| Crystal | Space group | Case | Method | Remark | Result | experimental value |
|---|---|---|---|---|---|---|
| BiTeBr | P21/m | - | LDA (VWN) | - | calculated smallest direct gap 1.403 eV | BiTeBr (P3m1): smallest direct gap 0.5 eV (295 K, absorption edge) |
| PbBrI | R-3m | at 1 GPa | rVV10 | - | calculated smallest direct gap 1.793 eV | - |
| Na2GeN2 | I4/mmm | - | HSE06 | - | calculated smallest direct gap 1.659 eV | - |
| Hf2GeN4 | I-42d | +2.4% [001] uniaxial strain | BEEF-vdW | - | calculated smallest direct gap 1.934 eV | - |
| MgBeCd4Se2Te4 | C2 | +2% axial strain along [010] at fixed cross-section | GLLB-SC | - | calculated smallest direct gap 1.690 eV | - |
| AgAlO2 | P63/mmc | - | AM05 | - | calculated smallest direct gap 2.663 eV | - |
| NaBa2AgBr6 | R3 | at p = 0.5 GPa | HSE06 | - | calculated smallest direct gap 4.368 eV | - |
| Cs2K2ZnBi2 | R-3m | - | DD-r2SCANH | - | calculated smallest direct gap 1.700 eV | - |
| A-type Y2O3 | - | +2.4% (0001) biaxial strain, out-of-plane dimension fixed | DD-r2SCANH | - | calculated smallest direct gap 6.832 eV | unstrained Y2O3 (Ia-3): band gap 5.5 eV |
| Bi4SSe5 | C2/m | - | PBEsol | doubtful: the gap is so narrow that the bands may be crossed or inverted | calculated smallest direct gap 0.253 eV | - |
| Ag2GeO3 | Cc | - | TASK | - | calculated smallest direct gap 1.542 eV | - |
| 1T-HfS2 | - | -0.75% equibiaxial strain in (0001) | PBE0 | - | calculated smallest direct gap 3.648 eV | - |
| AgCuHgSnTe4 | I-4 | at 8 GPa | HSE12s | - | calculated smallest direct gap 0.565 eV | - |
| BeZnSe2 | Pmn21 | - | PBEsol+D3(BJ) | - | calculated smallest direct gap 2.227 eV | - |
| Zn2TiSnO6 | R3 | - | evGW0@r2SCAN | - | calculated smallest direct gap 5.125 eV | - |
| In2GaAl3Sb6 | P-4m2 | - | M06-2X | - | calculated smallest direct gap 3.336 eV | - |
| Al4S4TeSe | Cm | - | TASK | - | calculated smallest direct gap 2.408 eV | - |
| ordered Cd0.25Zn0.75Se | P-4m2 | -0.75% equibiaxial strain in (110) | PBEsol | - | calculated smallest direct gap 0.942 eV | Cd0.25Zn0.75Se (alloy, F-43m): band gap 2.46 eV (film, 15 K, photoluminescence) |
| ordered In0.2Al0.8N | I-4 | - | HSE06 | - | calculated smallest direct gap 4.132 eV | In0.2Al0.8N (alloy, P63mc): band gap 4.24 eV (film, along c, 300 K, spectroscopic ellipsometry) |
| CaF2 | Fm-3m | - | HISS | - | calculated smallest direct gap 10.89 eV | smallest direct gap 12.1 eV (far-UV reflectance) |
| GaAlB3N5 | R3m | at p = 20 GPa | PBEsol | - | calculated smallest direct gap 3.320 eV | - |
| Zn2GeO4 | I-42m | - | r2SCAN | - | calculated smallest direct gap 2.715 eV | Zn2GeO4 (R-3): band gap 4.4 eV (powder, diffuse reflectance) |
| B2NP | R3m | +1.5% equibiaxial strain in (0001) | PBEsol | - | calculated smallest direct gap 1.245 eV | - |
| A-type La2O3 | - | -1% [1-100] uniaxial strain | DD-RSH-CAM | - | calculated smallest direct gap 6.486 eV | La2O3 (C-form, Ia-3): optical gap 5.6 eV (film, onset of strong absorption, UV absorption edge) |
| HfZrTiS6 | Cm | -1.2% uniaxial strain along [010] | r2SCAN+D3(BJ) | - | calculated smallest direct gap 0.725 eV | - |
| ordered Sn0.5Si0.5S2 | I-4 | - | HSE06 | - | calculated smallest direct gap 3.481 eV | - |
| SnCd2Te3 | Pmn21 | - | HSE12s | - | calculated smallest direct gap 1.987 eV | - |
| CH4 | C2/c | at 6 GPa | HISS | - | calculated smallest direct gap 10.75 eV | - |
| AsP3O4F4 | P1 | - | HSE06+D3(BJ) | doubtful: it relaxed to a cell whose proportions differ from the given one's by over 8% | calculated smallest direct gap 5.342 eV | - |
| TlAl3P4 | P3m1 | - | HSE06 | - | calculated smallest direct gap 1.788 eV; hole mass (harmonic mean over directions) 0.311 m_e; shear modulus (Hill average) 43.58 GPa; Young's modulus (Hill average) 111.0 GPa; elastic constant C11 144.0 GPa; elastic constant C12 55.68 GPa | - |
| Na2YSbTe4 | P2/m | - | GW (G0W0 from r2SCAN) | - | calculated smallest direct gap 1.884 eV | - |
| Al2BAs2Sb | Imm2 | - | HSE06 | - | calculated smallest direct gap 2.115 eV | - |